Computed values

Crystal & Symmetry & Theory & Result & lab value \\
\hline
TiFeRuSi & F-43m & DFT-r2SCAN & elastic stiffness C11 473 GPa; elastic stiffness C12 146 GPa; elastic stiffness C44 139 GPa & - \\
Zr₂Pt₂GaBi & No. 122 & DFT-r2SCAN & elastic stiffness C11 202 GPa; elastic stiffness C12 105 GPa; elastic stiffness C13 103 GPa; elastic stiffness C33 201 GPa; elastic stiffness C44 66.7 GPa; elastic stiffness C66 66.6 GPa & - \\
brushite CaHPO₄·2H₂O & - & r²SCAN+rVV10 and r²SCAN & elastic stiffness C11 115 GPa; elastic stiffness C12 32.9 GPa; elastic stiffness C13 24.0 GPa; elastic stiffness C22 101 GPa; elastic stiffness C23 52.4 GPa; elastic stiffness C33 81.5 GPa & - \\
MgMnO(PO₄) & No. 9 & r²SCAN+U and HSE06 & elastic stiffness C46 -6.5 GPa & - \\
orthorhombic lanthanum dititanate & No. 36 & DFT-r2SCAN & elastic stiffness C44 46.7 GPa; elastic stiffness C55 120 GPa; elastic stiffness C66 75.3 GPa & - \\
orthorhombic perovskite bismuth indate & No. 33 & DFT-r2SCAN & elastic stiffness C11 200 GPa; elastic stiffness C12 98.1 GPa; elastic stiffness C13 91.0 GPa; elastic stiffness C22 187 GPa; elastic stiffness C23 65.9 GPa; elastic stiffness C33 112 GPa & - \\
russellite BWO & - & DFT-r2SCAN & elastic stiffness C11 137 GPa; elastic stiffness C12 44.3 GPa; elastic stiffness C13 -5.5 GPa; elastic stiffness C22 105 GPa; elastic stiffness C23 15.7 GPa; elastic stiffness C33 114 GPa & - \\
chalcopyrite silver gallium diselenide & - & r²SCAN+rVV10 and r²SCAN & elastic stiffness C11 80.0 GPa; elastic stiffness C12 54.9 GPa; elastic stiffness C13 53.9 GPa; elastic stiffness C33 68.4 GPa; elastic stiffness C44 13.9 GPa; elastic stiffness C66 26.4 GPa & C11 80.1 GPa (inelastic neutron scattering), C12 51.6 GPa (inelastic neutron scattering), C13 52.6 GPa (inelastic neutron scattering), C33 70.7 GPa (inelastic neutron scattering), C44 21.2 GPa (inelastic neutron scattering), C66 24.7 GPa (inelastic neutron scattering) \\
SrYAl₃O₇ & No. 35 & DFT-r2SCAN & elastic stiffness C44 34.5 GPa; elastic stiffness C55 54.8 GPa; elastic stiffness C66 62.1 GPa & - \\
Cu2CdGeTeS3 & Cm & DFT-r2SCAN & elastic stiffness C44 36.3 GPa; elastic stiffness C55 37.1 GPa; elastic stiffness C66 17.0 GPa; elastic stiffness C15 -0.1 GPa; elastic stiffness C25 0.3 GPa; elastic stiffness C35 0.9 GPa & - \\
Ag2ZnIn2S5 & Cm & DFT-r2SCAN & elastic stiffness C11 101 GPa; elastic stiffness C12 39.3 GPa; elastic stiffness C13 53.8 GPa; elastic stiffness C22 91.3 GPa; elastic stiffness C23 50.4 GPa; elastic stiffness C33 81.0 GPa & - \\
ferroelectric tin hypothiodiphosphate & - & DFT-r2SCAN & elastic stiffness C11 45.4 GPa; elastic stiffness C12 7.2 GPa; elastic stiffness C13 8.7 GPa; elastic stiffness C22 23.7 GPa; elastic stiffness C23 10.9 GPa; elastic stiffness C33 19.5 GPa & - \\
BaSr₂As₄ & No. 43 & r²SCAN+rVV10 and r²SCAN & elastic stiffness C44 21.7 GPa; elastic stiffness C55 20.3 GPa; elastic stiffness C66 27.8 GPa & - \\
Ag₄SeS & No. 99 & DFT-r2SCAN & elastic stiffness C11 64.0 GPa; elastic stiffness C12 21.1 GPa; elastic stiffness C13 13.5 GPa; elastic stiffness C33 26.2 GPa; elastic stiffness C44 2.6 GPa; elastic stiffness C66 29.2 GPa & - \\
thiogallate-type cadmium aluminum sulfide & - & DFT-r2SCAN & elastic stiffness C11 64.2 GPa; elastic stiffness C12 29.3 GPa; elastic stiffness C13 37.2 GPa; elastic stiffness C33 60.0 GPa; elastic stiffness C44 34.6 GPa; elastic stiffness C66 30.5 GPa & - \\
Cu₄Ge₃SiO₁₂ & No. 25 & r²SCAN+rVV10 and HSE06 & elastic stiffness C11 351 GPa; elastic stiffness C12 30.3 GPa; elastic stiffness C13 38.4 GPa; elastic stiffness C22 48.3 GPa; elastic stiffness C23 43.5 GPa; elastic stiffness C33 72.1 GPa & - \\
SrTeSe₂ & No. 31 & r²SCAN+rVV10 and r²SCAN & elastic stiffness C11 58.0 GPa; elastic stiffness C12 15.5 GPa; elastic stiffness C13 30.9 GPa; elastic stiffness C22 36.6 GPa; elastic stiffness C23 19.7 GPa; elastic stiffness C33 39.5 GPa & - \\
SrCa₂WN₄ & No. 31 & DFT-r2SCAN & elastic stiffness C11 142 GPa; elastic stiffness C12 98.3 GPa; elastic stiffness C13 81.1 GPa; elastic stiffness C22 123 GPa; elastic stiffness C23 62.7 GPa; elastic stiffness C33 82.3 GPa & - \\
CuPt-ordered In₂AsP & - & r²SCAN+rVV10 and r²SCAN & elastic stiffness C11 114 GPa; elastic stiffness C12 44.5 GPa; elastic stiffness C13 37.4 GPa; elastic stiffness C33 122 GPa; elastic stiffness C44 27.0 GPa; elastic stiffness C14 -10.3 GPa & - \\
rubidium zinc phosphate & No. 4 & DFT-r2SCAN & elastic stiffness C44 27.1 GPa; elastic stiffness C55 23.1 GPa; elastic stiffness C66 17.7 GPa; elastic stiffness C15 2.8 GPa; elastic stiffness C25 -6.1 GPa; elastic stiffness C35 2.2 GPa & - \\
NpO₂(IO₃) & No. 33 & r²SCAN and HSE06 & elastic stiffness C11 124 GPa; elastic stiffness C12 3.8 GPa; elastic stiffness C13 7.1 GPa; elastic stiffness C22 38.3 GPa; elastic stiffness C23 36.3 GPa; elastic stiffness C33 58.7 GPa & - \\
MgHgS₂ & No. 115 & DFT-r2SCAN & elastic stiffness C11 90.5 GPa; elastic stiffness C12 37.7 GPa; elastic stiffness C13 52.2 GPa; elastic stiffness C33 67.4 GPa; elastic stiffness C44 25.0 GPa; elastic stiffness C66 10.4 GPa & - \\
chalcopyrite lithium indium ditelluride & - & r²SCAN+rVV10 and r²SCAN & elastic stiffness C11 36.0 GPa; elastic stiffness C12 21.2 GPa; elastic stiffness C13 24.4 GPa; elastic stiffness C33 40.3 GPa; elastic stiffness C44 17.0 GPa; elastic stiffness C66 14.4 GPa & - \\
CaLaMnNbO₆ & No. 7 & r²SCAN+U and HSE06 & elastic stiffness C11 243 GPa; elastic stiffness C12 111 GPa; elastic stiffness C13 109 GPa; elastic stiffness C22 229 GPa; elastic stiffness C23 110 GPa; elastic stiffness C33 220 GPa & - \\